Calculated properties

Ga₂InAs₃ in I4̄m2, (001)-plane biaxial strain: +2.4%; PBEsol; strain perpendicular to the (001) plane -2.451 %
ordered CdSn₀.₅Ge₀.₅O₃ in R3; LDA (VWN); calculated minimum vertical band gap 0.566 eV
Fe2OSe in R-3m; PBEsol; density of electronic states g(E) within roughly 0.2 eV on either side of the Fermi level 0.910 states/eV per atom; average Fermi velocity 2.352 10⁵ m/s; degree of spin polarisation around EF -38.84 %; largest local spin magnetic moment μ_spin 2.814 Bohr magnetons
Nb2C in P-3m1, at 12 GPa; PBE; density of electronic states g(E) within roughly 0.2 eV on either side of the Fermi level 0.466 states/eV per atom; average Fermi velocity 3.071 10⁵ m/s; ħω_p,ab 3.302 eV; resistivity–mean free path product in the basal plane 18.48 10⁻¹⁶ Ω m²
Ge7Si in Pmm2, +1.5% biaxial strain in the (100) plane; PET-MAD-S 1.6 (machine-learned potential); strain-induced change in total energy 4.162 meV/atom; average in-plane stress (tensile positive) 1.959 GPa
Hf₅CN₄ in R3̄m; SevenNet-0 (machine-learned potential); atomic volume 11.9 Å3/atom
Cu₂Ni₂N in P4/mmm, under uniaxial strain of +0.8% in the [110] direction; r2SCAN+rVV10; largest local spin magnetic moment μ_spin 0.533 Bohr magnetons
Co₄VSi₁₀ in I4/mmm; PBE; ΔEf -0.38 eV per atom
Fe₃Co in P4/mmm; PW91; density of electronic states g(E) within roughly 0.2 eV on either side of the Fermi level 0.670 states/eV per atom; average Fermi velocity 3.044 10⁵ m/s; degree of spin polarisation around EF 12.73 %; largest local spin magnetic moment μ_spin 2.534 Bohr magnetons
tetragonal perovskite TiPbO₃, under uniaxial strain of +4.5% in the [110] direction; LDA; calculated minimum vertical band gap 1.548 eV
NiPdPtFe in P2/m; PBE; atomic volume 13.7 Å3/atom
wurtzite GaP, (101̄0)-plane biaxial strain: +2%; LDA; atomic volume 20.6 Å3/atom [experimental value: unstrained GaP (F-43m): volume 20.24 Å³/atom (diffraction)]
1T-NiTe2 in P-3m1; optB88-vdW (remark: doubtful); c-axis resistivity scaling figure of merit (ρ0λ) 13.29 10⁻¹⁶ Ω m²
4H-SiC in P6₃mc; AM05; average high-frequency dielectric constant 7.186 [experimental value: electronic permittivity 6.78 (4H, along c)]
LuFe4C4 in P42/n; PBE; magnetization M 0.00 μB/atom
CSiO₄ in I4₁md; PBEsol+D3; effective mass of electrons 0.51 m_e
HfSiTe, two-dimensional structure, biaxial in-plane strain ε = +1%; PBEsol; WF 4.70 eV
Te2Se7 in P1; PET-OMAD-S (machine-learned potential); frequency of the lowest Γ-point optical mode (negative values denote imaginary frequencies) 64.49 cm⁻¹
TiCrCN in Cm, +3.6% (001) biaxial strain, out-of-plane dimension fixed; PBEsol; density of electronic states g(E) within roughly 0.4 eV on either side of the Fermi level 0.347 states/eV per atom; largest local spin magnetic moment μ_spin 1.722 Bohr magnetons; average in-plane stress (tensile positive) 21.41 GPa
PbGeO4 in Cmmm; PBE; ΔEf -1.09 eV per atom
Al₂InYN₄ in Cm; PBE (remark: doubtful); hole effective mass mh* harmonically averaged over directions 0.677 m_e
ZnHg₃CdMgTe₆ in P1, under uniaxial strain of +3.6% in the [010] direction; HSE06@PBE; calculated minimum vertical band gap 0.772 eV
FeAgSi₂O₆ in C2/c; PBE+U; magnetization M 0.00 μB/atom
In₆Co₅Tm₇Si₃ in P6̄; PBE; a 11.19 angstrom; unit-cell parameter c 3.845 angstrom